First-principles data

Crystal	Space group	Case	lab value	Theory	Result
Al$_{2}$TaBiO$_{8}$	P2, #3	-	-	PBE	calculated bandgap 0.97 eV
SiP$_{2}$O$_{7}$	P2$_{1}$/c, #14	-	-	PBE+D3(BJ)	calculated E$_{g}$^dir 4.819 eV
24R-ZnS	R3m, #160	-	ZnS (P63mc): volume = 19.81 Å³/atom (diffraction)	PBEsol	cell volume per atom 19.1 A^3/atom
γ-CuBr	F$\bar{4}$3m, #216	(111)-plane biaxial strain: -1%	-	PBEsol	lowest zone-centre optic mode frequency (negative when imaginary) 150.2 cm⁻¹